Calculated properties

DFT (PBEsol) predicts that HfTa<sub>5</sub>C<sub>6</sub> (space group P-3m1, trigonal) has an enthalpy of formation of -0.7 eV/atom.
DFT (PBEsol) gives ZrWTe<sub>8</sub> (space group P422, tetragonal) (+2.4% uniaxial strain along [110]) an average volume per atom of 29 Å^3/atom.
rev-vdW-DF2 predicts that IrNi<sub>3</sub>Si<sub>8</sub> (space group R-3m, rhombohedral) (-1.2% biaxial strain in the (0001) plane) has a density of states within about 0.4 eV of the Fermi energy of 0.261 states/eV per atom.
DFT-LDA predicts that a sheet of MoSSe has a mean nearest-neighbor separation of 2.425 Å, a geometric thickness (center to center of the outermost atoms) of 3.216 Å, an a of 3.185 Å and a mean Mo-site bond distance (CN = 6) of 2.444 Å.
DFT (PBE) gives LiCaSb (space group P4/nmm, tetragonal) (remark: doubtful: it includes the strain energy of another functional's geometry) an enthalpy of formation of -0.9 eV/atom.
DFT-LDA gives Ta<sub>2</sub>Mo<sub>2</sub>O<sub>11</sub> (space group R-3m, rhombohedral) (+2.25% uniaxial strain along [11-20], other dimensions held) (remark: doubtful) a hole conductivity effective mass (directional harmonic mean) of 2.241 m₀.
LAK gives ordered GaP<sub>0.75</sub>Sb<sub>0.25</sub> (space group Amm2, orthorhombic) (+1% uniaxial strain along [100]) an average volume per atom of 23 Å^3/atom.
WC predicts that ordered InCl<sub>0.5</sub>I<sub>0.5</sub> (space group Amm2, orthorhombic) has a hole conductivity effective mass (directional harmonic mean) of 0.312 m₀.
DFT (PBE) gives Sc2Ni2Sn (space group P4/mbm) a density of states within about 0.2 eV of the Fermi energy of 0.669 states/eV per atom.
DFT-LDA gives a sheet of GeS (on the lattice of GeSe) an electron affinity χ of 3.7 eV.
DFT-LDA predicts that Se (space group Pmma) (-1.2% biaxial strain in the (100) plane) has a density of states within about 0.2 eV of the Fermi energy of 0.462 states/eV per atom, a strain-induced change in total energy of 1.944 meV atom⁻¹ and an average in-plane normal stress (+ tensile, − compressive) of -0.996 GPa.
r2SCAN+rVV10 gives Pb2BiAsS6 (space group C2/m) a density of states within about 0.2 eV of the Fermi energy of 0.481 states/eV per atom.
PET-MAD-S 1.6 (machine-learned potential) predicts that 4H diamond (C) (space group P6<sub>3</sub>/mmc, hexagonal) has a lowest zone-center optical phonon frequency (negative if imaginary) of 385.8 1/cm.
DFT (PBE) predicts that δ-WN (space group P-6m2, hexagonal) has a lowest zone-center optical phonon frequency (negative if imaginary) of 451.7 1/cm.
PBE+D3 gives wurtzite CdS a computed E<sub>g</sub> (direct) of 1.189 eV. In the lab, it shows a band gap of 2.42 eV (bulk).
DFT (PBEsol) gives Ge5Si (space group P3m1) (at 1 GPa) an a of 3.973 Å, a c-axis length of 9.718 Å, a density ρ of 4.890 g/cc, a mean nearest-neighbor separation of 2.421 Å, a min. Si–1NN distance of 2.395 Å and a largest Si–ligand distance in the first coordination shell of 2.419 Å.
PBE+U predicts that TiVO<sub>3</sub> (space group R3c, rhombohedral) has a maximum atom-resolved spin moment of 2.427 Bohr magnetons.
DFT (PBE) predicts that beta-Sn<sub>3</sub>N<sub>4</sub> (space group P6<sub>3</sub>/m, hexagonal) (remark: doubtful: the gap is so narrow that the bands may be inverted) has a hole conductivity effective mass (directional harmonic mean) of 3.229 m₀.
revTPSS predicts that Ru<sub>4</sub>Ge<sub>3</sub>C (space group R3, rhombohedral) (+0.5% uniaxial strain along [0001]) has an average volume per atom of 13 Å^3/atom.
r2SCAN meta-GGA predicts that rock-salt TiN has an average volume per atom of 10 Å^3/atom. Experiment gives TiN (Fm-3m) a volume of 9.51 Å³/atom (diffraction).
DFT (PBEsol) predicts that NbSi<sub>5</sub>C<sub>3</sub>Ge<sub>3</sub> (space group P3m1, trigonal) has a density ρ of 4.677 g/cc, a mean nearest-neighbor separation of 2.152 Å, an a of 2.994 Å, a c-axis length of 22.27 Å and a mean Nb-site bond distance (CN = 10) of 2.888 Å.
PBE+D3(BJ) gives ScBP<sub>2</sub> (space group P-3m1, trigonal) (+1.5% uniaxial strain along [0001]) an a of 3.208 Å, a c-axis length of 12.53 Å, a density ρ of 3.501 g/cc, a mean nearest-neighbor separation of 2.175 Å, a min. Sc–1NN distance of 2.614 Å and a largest Sc–ligand distance in the first coordination shell of 2.756 Å.
revTPSS gives ScInAl<sub>2</sub>N<sub>4</sub> (space group I-4, tetragonal) an average electron effective mass of 0.29 m₀.
r2SCAN meta-GGA gives Mg2SnSiO6 (space group R3) an enthalpy of formation of -2.6 eV/atom.